crystal & space group & case & expt. & theory & remark & result \\
\hline
Cl$_4$GeSn & - & sheet, at the lattice parameters of CdSnCl$_4$ & - & HSE03 & - & calculated band gap 3.08 eV \\
Al$_3$AsSb$_2$ & No. 156 & (10$\bar{1}$0) plane strained biaxially by -3% & - & PBEsol & - & cell length c 10.10 Å; mass per unit volume 4.234 g/cc; mean nearest-neighbour (NN) spacing 2.528 Å; minimum first-shell coordination distance d$_{min}$ of Sb 2.598 Å; longest Sb–neighbour distance in the first coordination sphere 2.619 Å; strain perpendicular to the (10$\bar{1}$0) plane 2.254 % \\
O$_8$ScSi$_2$Ta & No. 119 & - & - & PBEsol & - & lattice parameter along the a axis 6.489 Å; cell length c 5.916 Å; mass per unit volume 5.467 g/cc; mean nearest-neighbour (NN) spacing 1.704 Å; minimum first-shell coordination distance d$_{min}$ of Si 1.631 Å; longest Si–neighbour distance in the first coordination sphere 1.632 Å \\
trigonal Se & P3221 & -2.25% uniaxial strain along [11-20], other dimensions held & unstrained Se (trigonal, P3121): hole mass = 1.4 m_e (density-of-states) & PBE+D3(BJ) & - & m$_h$* (harmonic average over directions) 0.217 m0; energy relative to the unstrained structure 1.695 meV/atom; uniaxial normal stress (compression negative) -0.955 GPa \\
MgO$_4$Zn$_3$ & No. 9 & - & - & PBE & - & relative energy E$_{rel}$ (reference: Pm ordering) -0.185 meV/atom \\
Mo$_4$S$_3$Se$_5$ & No. 6 & under uniaxial strain of +1% in the [100] direction, other dimensions fixed & - & PET-OMAD-S+D3(BJ) (machine-learned potential) & - & energy relative to the unstrained structure 1.131 meV/atom; uniaxial normal stress (compression negative) 2.007 GPa \\
NbSi$_4$Ta$_3$ & No. 25 & - & - & PBE & - & volume 16.1 A^3/atom \\
AgAu$_4$NiSn$_6$ & No. 156 & - & - & PET-OMat-S (machine-learned potential) & - & frequency of the lowest Γ-point optical mode (negative values denote imaginary frequencies) 28.89 cm⁻¹ \\
CoF$_{10}$In$_2$Rb & No. 51 & - & - & PBE+U & - & total magnetic moment per atom 0.00 μB per atom \\
HfTaNb2N4 & P2/m & - & - & LDA & - & minimum first-shell coordination distance d$_{min}$ of N 2.162 Å; longest N–neighbour distance in the first coordination sphere 2.218 Å \\
MoSe$_2$Te$_2$W & No. 156 & (0001) plane strained biaxially by +2% & - & MS2 & - & m$_h$* (harmonic average over directions) 0.908 m0 \\
AlGaN$_3$Sc & No. 107 & uniaxially strained by +3% along [110] & - & PBE & - & average transverse strain -0.776 % \\
TaPV2O10 & P4 & - & - & PBE & - & volume 12.9 A^3/atom \\
CoPt3Ni2 & C2/m & - & - & PBEsol & - & ΔE$_f$ -0.04 eV atom⁻¹ \\
CdCu$_3$S$_3$Se & No. 38 & - & - & PET-MAD-S 1.6 (machine-learned potential) & - & ΔE$_f$ -0.32 eV atom⁻¹ \\
Ag$_2$SrTe$_4$Zr & No. 35 & - & - & AM05 & - & volume 30.9 A^3/atom \\
Au$_2$CoCu & No. 12 & sheared by +4.5% between the [100] and [010] axes & - & PET-OMat-S (machine-learned potential) & - & energy relative to the unstrained structure 3.603 meV/atom; σ$_{shear}$ 1.706 GPa \\
ZrS2 & I41/amd & - & - & PBE+D3(BJ) & - & total-energy difference E − E_Fm$\bar{3}$m -119.0 meV/atom \\
Al2AsSb & P3m1 & - & - & WC & - & m$_h$* (harmonic average over directions) 0.224 m0 \\
Bi$_4$S$_3$Te$_3$ & No. 160 & (0001) plane strained biaxially by -0.5% & unstrained Bi2Te1.5S1.5 (alloy, R-3m): band gap = 0.2 eV (ARPES at 10-80 K) & PBE0 & - & calculated lowest direct band-gap energy E$_{dir}$ 1.188 eV \\
InO$_3$Sc & No. 194 & (10$\bar{1}$0) plane strained biaxially by +1.5% & - & CHGNet 0.3.0 (machine-learned potential) & - & energy relative to the unstrained structure 2.947 meV/atom; average in-plane stress (tensile positive) 2.417 GPa \\
alpha-OPb & - & (001) plane strained biaxially by +2.25%, remaining dimensions unchanged & - & vdW-DF-cx & doubtful & m$_h$* (harmonic average over directions) 2.783 m0 \\
Ba2AlTaO6 & P4/mmm & +2% biaxial strain in the (100) plane & - & PET-OMat-S (machine-learned potential) & - & energy relative to the unstrained structure 8.649 meV/atom; average in-plane stress (tensile positive) 5.008 GPa \\
Ti$_{3}$Cu$_{3}$Ga$_{2}$B (titanium copper gallium boride) & Amm2, orthorhombic & - & - & PET-OMat-S (machine-learned potential) & - & frequency of the lowest Γ-point optical mode (negative values denote imaginary frequencies) 54.52 cm⁻¹ \\